Computed values

With DFT (r2SCAN), we obtain for rhombohedral ThSc2 [#166] a mean atoms-in-molecules (AIM) charge on Th of -1.38 e and a mean atoms-in-molecules (AIM) charge on Sc of 0.69 e.

With DFT (r2SCAN), we obtain for Pt2Zn2Ga [P-3m1] a Pt 5d partial density of states at the Fermi level per eV per Pt atom of 0.27, a Zn 3d partial density of states at the Fermi level per eV per Zn atom of 0.013, a Ga 4s partial density of states at the Fermi level per eV per Ga atom of 0.11 and a Ga 4p partial density of states at the Fermi level per eV per Ga atom of 0.50.

Calculations on cubic Y4PdAl12 [#229] with DFT (r2SCAN) yield a real part of the dielectric function at 633 nm of 0.61 and an ε_2 at 633 nm of 25.

Calculations on monoclinic Li3Y(BO3)2 [#14] with DFT (r2SCAN) yield a heat of formation of -2.83 eV per atom.

With DFT (r2SCAN), we obtain for orthorhombic Y3Ir6P5 [#59] a closest Ir–P contact distance of 2.29 Å and a closest Y–P contact distance of 2.93 Å.

With r²SCAN+rVV10, we obtain for Na2CaNpBr8 [P2/m] a net spin moment of 0.25 μB/atom.

With DFT (r2SCAN), we obtain for Sc2Rh5ZnGe2 [P4/mbm] a real part of the dielectric function at 633 nm of -1.3 and an ε_2 at 633 nm of 19.

Calculations on Dy2Ni2Al [Immm] with DFT (r2SCAN) yield a lightness (L*) of 79, an a* value of 0.00, a b* coordinate in CIELAB colour space of 2 and a CIELAB chroma of 2.

Calculations on monoclinic Cs2UO2Br4 [#14] with r²SCAN+rVV10 yield an average volume per atom of 32.8 Å3/atom. Experimentally, it has a volume of 33.03 Å³/atom (100 K, diffraction).

Calculations on BaAmVO4 [I4mm] with hybrid DFT (HSE06) yield a highest Am on-site moment magnitude within atom-centered spheres of 5.55 μB and a highest V on-site moment magnitude within atom-centered spheres of 1.46 μB.

With DFT (r2SCAN), we obtain for Y3Ni2CuAl3 [P-62m] an incompressibility of 96 GPa.

With hybrid DFT (HSE06), we obtain for monoclinic Au2InBi [#6] a calculated band gap E_g of 0.00 eV.

Calculations on orthorhombic La2Pt2Cu [#71] with DFT (r2SCAN) yield an average interband ε₂ between 800 and 2500 nm of 30.

With r²SCAN+rVV10, we obtain for Ba2InPbP [P21/m] a real part of the dielectric function at 633 nm of 6.8 and an ε_2 at 633 nm of 12.

Calculations on tetragonal RbNa2SbS4 [#121] with r²SCAN+rVV10 yield an average volume per atom of 27.8 Å3/atom.

Calculations on hexagonal Hf2Fe3Ir [#194] with DFT (r2SCAN) yield a ⟨V_Bader⟩(Hf) of 13.8 Å³, a ⟨V_Bader⟩(Fe) of 13.4 Å³ and a ⟨V_Bader⟩(Ir) of 21.5 Å³.

Calculations on tetragonal Mg3PdPt2 [#123] with DFT (r2SCAN) yield an absorption cross section per unit volume of a small sphere in water from 400 to 700 nm of 20 μm²/μm³ and an absorption cross section per unit volume of a small sphere in water from 700 to 1350 nm of 4.3 μm²/μm³.

With DFT (r2SCAN), we obtain for hexagonal K3CaIr2O9 [#194] a per-atom electron population of the occupied K(3p) states of 6.0, a DOS-weighted average of E − E_F over occupied K 3p states of -12.51 eV, a per-atom electron population of the occupied Ir(5d) states of 5.9, a DOS-weighted average of E − E_F over occupied Ir 5d states of -5.58 eV, a per-atom electron population of the occupied O(2p) states of 4.9 and a DOS-weighted average of E − E_F over occupied O 2p states of -3.14 eV.

With r²SCAN + spin-orbit coupling, we obtain for monoclinic YAuSnTe3 [#11] a spin-splitting energy ΔE (VB) of 0.00 meV, a valence-band linear Rashba/Dresselhaus spin-splitting coefficient of 0.00 eV Å, a spin splitting of the conduction band of 0.00 meV and a spin-splitting coefficient α_CB of 0.00 eV Å.

With DFT (r2SCAN), we obtain for CaIn3Ga [C2/m] a Ca 3d partial density of states at the Fermi level per eV per Ca atom of 0.30, an In 5s partial density of states at the Fermi level per eV per In atom of 0.085, an In 5p partial density of states at the Fermi level per eV per In atom of 0.29, a Ga 4s partial density of states at the Fermi level per eV per Ga atom of 0.080 and a Ga 4p partial density of states at the Fermi level per eV per Ga atom of 0.28.

With DFT (r2SCAN), we obtain for orthorhombic MgRhCuIn [#47] a plasma energy ħω_p of 5.97 eV, a r.m.s. Fermi speed of 7.20 ×10⁵ m/s, a resistivity–mean free path product (ρλ) of 10.5 ×10⁻¹⁶ Ω m², a lowest plasma frequency ω_p of 5.11 eV, a maximum Drude plasma frequency of 6.39 eV and a ρλ along the most favorable axis of 9.37 ×10⁻¹⁶ Ω m².

Calculations on BiTaW2O10 [Amm2] with DFT (r2SCAN) yield a m*_h,a of 1.2 m₀, an effective hole mass parallel to b of 3.8 m₀ and a c-axis hole effective mass of 4.1 m₀.

With r²SCAN+rVV10, we obtain for monoclinic CeGeI6 [#12] an average volume per atom of 40.7 Å3/atom.

Calculations on monoclinic Pa6P2Te3S [#12] with r²SCAN+rVV10 yield an average interband ε₂ between 800 and 2500 nm of 29.